First-principles data

1. NaGaS2 (I-42d): DFT-r2SCAN number of electrons in occupied 4s states per Ga atom 0.9, mean energy of the filled gallium 4s states measured from the valence band edge -7.22 eV, number of electrons in occupied 4p states per Ga atom 1.7, number of electrons in occupied 3p states per S atom 4.8, mean energy of the filled sulfur 3p states measured from the valence band edge -1.71 eV
2. Sc4IrCu3 (P4/mmm): DFT-r2SCAN DOS(E_F) 0.62 per eV per atom
3. YIn2SnSe4 (P2/m): r2SCAN+rVV10 electric field gradient V_zz at Y 1.59 ×10²¹ V/m², yttrium electric field gradient (EFG) asymmetry parameter 0.74, electric field gradient V_zz at Sn 1.93 ×10²¹ V/m², tin electric field gradient (EFG) asymmetry parameter 0.41
4. Ag5AuTe3 (C2/c): DFT-r2SCAN N(E_F) with SOC 0.04 per eV per atom
5. HfZr3Ru4 (R-3m): DFT-r2SCAN number of electrons in occupied 5d states per Hf atom 2.8, barycentre of the filled part of the Hf 5d band referenced to the Fermi energy -3.01 eV, number of electrons in occupied 4d states per Zr atom 2.9, barycentre of the filled part of the Zr 4d band referenced to the Fermi energy -3.00 eV, number of electrons in occupied 4d states per Ru atom 7.4, barycentre of the filled part of the Ru 4d band referenced to the Fermi energy -2.84 eV
6. Na2RuBr6 (P2_1/c): r2SCAN+rVV10 electron effective mass at 5° from the normal to the ab plane 13 m_0, electron effective mass at 5° from the a axis 23 m_0
7. Sr6MgAg5 (Immm): DFT-r2SCAN colour parameter L* 71, a* -2, colour coordinate b* -9, chroma C* 9
8. NbCoZn2 (F-43m): DFT-r2SCAN unscreened plasma frequency 0.69 eV, rms band velocity at the Fermi level 1.79 ×10⁵ m/s, figure of merit ρ_0λ 205 ×10⁻¹⁶ Ω m²
9. Hf2CrPd9 (P4/mmm): DFT-r2SCAN Hf 5d PDOS at E_F (states/eV/Hf atom) 0.29, Cr 3d PDOS at E_F (states/eV/Cr atom) 1.52, Pd 4d PDOS at E_F (states/eV/Pd atom) 0.18
10. Ni2Pt2SnSi (P4mm): DFT-r2SCAN shortest Ni–Si bond length 2.29 Å, shortest Pt–Si bond length 2.32 Å, shortest Ni–Sn bond length 2.57 Å
11. NbRh6Sn (P4/mmm): DFT-r2SCAN DOS(E_F) 0.54 per eV per atom
12. Hf4RhPd3 (Pm): DFT-r2SCAN ρλ along the worst axis 18.2 ×10⁻¹⁶ Ω m²
13. Fe3Pt12Ga (P4/mmm): DFT-r2SCAN mean Bader charge on iron atoms 1.06 e, mean Bader charge on platinum atoms -0.35 e, mean Bader charge on gallium atoms 0.98 e
14. TaNi5Rh2 (Pbam): DFT-r2SCAN cell volume per atom 12.3 Å³ per atom
15. Li13P4N10Cl3 (Fm-3m): DFT-r2SCAN cell volume per atom 11.1 Å³ per atom [experimental value: volume 11.27 Å³/atom (298 K, diffraction)]
16. ScTiCo (P-62m): DFT-r2SCAN net magnetic moment μ 0.00 Bohr magnetons per atom
17. SnF3 (C2/c): r2SCAN shifted to the HSE06 gap refractive index n along [010] at λ = 589 nm 1.63, principal index of refraction at λ = 589 nm with vibration direction 6° from c 1.65, 589 nm index of refraction with vibration direction approximately normal to (100) 1.66
18. Bi2(AsO5)(OH) (Cm): DFT-r2SCAN ΔE_hull 57 meV atom⁻¹, cohesive energy 3.97 eV/atom, mass density 7.71 g/cm³, energy of formation including the spin-orbit interaction -1.188 eV/atom [experimental value: Bi2(AsO5)(OH) (atelestite (rhagite), P21/c): density 6.8 g/cm³]
19. Rb2GdF6 (P-62m): DFT-r2SCAN saturation magnetization 0.62 T, Fermi-level spin polarization -81 %
20. Cu2MnAlTe4 (I-42m): r2SCAN+rVV10 barycentre of the filled part of the Te 5s band referenced to the Fermi energy -11.34 eV, number of electrons in occupied 5p states per Te atom 4.6, barycentre of the filled part of the Te 5p band referenced to the Fermi energy -2.85 eV
21. Li2PdF4 (P2_1/c): DFT-r2SCAN formation energy from the elements -2.39 eV/atom
22. Mg5PdAg2 (Pbam): DFT-r2SCAN ε″ (interband, 0.5 eV) 60, ε″ (interband, 0.75 eV) 24, ε″ (interband, 1 eV) 22, ε″ (interband, 1.25 eV) 22, ε″ (interband, 1.5 eV) 23, ε″ (interband, 2 eV) 11
23. Fe11Si5 (Pm-3m): DFT-r2SCAN unscreened plasma frequency 3.70 eV, rms band velocity at the Fermi level 3.25 ×10⁵ m/s, figure of merit ρ_0λ 12.6 ×10⁻¹⁶ Ω m², spin polarization P of the electric current 9 %
24. C7H5Cl2NS (P2_1/c): r2SCAN+rVV10 shifted to the HSE06 gap n_∞ 1.87, electronic part of the relative permittivity (ε_el) 3.50, RI at 589 nm 1.94, long-wavelength birefringence 0.446, optical anisotropy Δn (589 nm) 0.528, Abbe value 17
25. IrAu2Sn6 (Immm): DFT-r2SCAN unscreened plasma frequency 5.43 eV, rms band velocity at the Fermi level 7.99 ×10⁵ m/s, figure of merit ρ_0λ 14.1 ×10⁻¹⁶ Ω m², ω_p,min 5.20 eV, largest principal plasma frequency 5.54 eV, resistivity × MFP along the best axis 13.4 ×10⁻¹⁶ Ω m²
26. KCd2MnBr8 (P-1): r2SCAN+U+rVV10 m_e* (18° from [1−11]) 1.6 m_0, m_e* (12° from [110]) 9.0 m_0, m_e* (9° from [1−1−1]) 24 m_0
27. CoNi4Cu (P4/mmm): DFT-r2SCAN Cu NQCC (absolute value) 0.857 MHz, highest NQR transition frequency for Cu 0.429 MHz
28. La4Ga2C (I4/mmm): DFT-r2SCAN barycentre of the filled part of the Ga 4p band referenced to the Fermi energy -1.07 eV, number of electrons in occupied 2p states per C atom 3.1, barycentre of the filled part of the C 2p band referenced to the Fermi energy -1.66 eV
29. Ca3Ni3Zn (Cmcm): DFT-r2SCAN cell volume per atom 19.7 Å³ per atom
30. La4TeSeS2 (P2/m): r2SCAN+rVV10 average atomic basin volume of lanthanum from Bader analysis 23.5 Å3, average atomic basin volume of tellurium from Bader analysis 40.1 Å3, average atomic basin volume of selenium from Bader analysis 33.9 Å3, average atomic basin volume of sulfur from Bader analysis 28.2 Å3
31. NaAc(CO3)2 (Pmc21): r2SCAN+SOC electronic band gap at the r2SCAN+SOC level 5.47 eV
32. SmNiSi2 (Cmcm): DFT-r2SCAN unscreened Drude ħω_p 4.73 eV, minimum unscreened ħω_p over polarizations 3.76 eV, lowest volume plasmon energy E_p 16.60 eV, fraction of incident sunlight absorbed by an opaque specimen 46 %, luminous transmittance T_lum for a 10 nm thin film 27 %, energy width ΔE of the hyperbolic window 0.00 eV